Calculated properties

| formula | symmetry | system | observed | theory | volume [A^3/atom] |
|---|---|---|---|---|---|
| tetragonal AsF₅ | I4/m | ε_biax = +1.6% in the (001) plane | unstrained AsF5 (P63/mmc): volume = 15.42 Å³/atom (diffraction) | LDA | 12.2 |
| tetragonal TaVN₂ | P4/mmm | 2.5 GPa | - | PET-OMat-S (machine-learned potential) | 9.9 |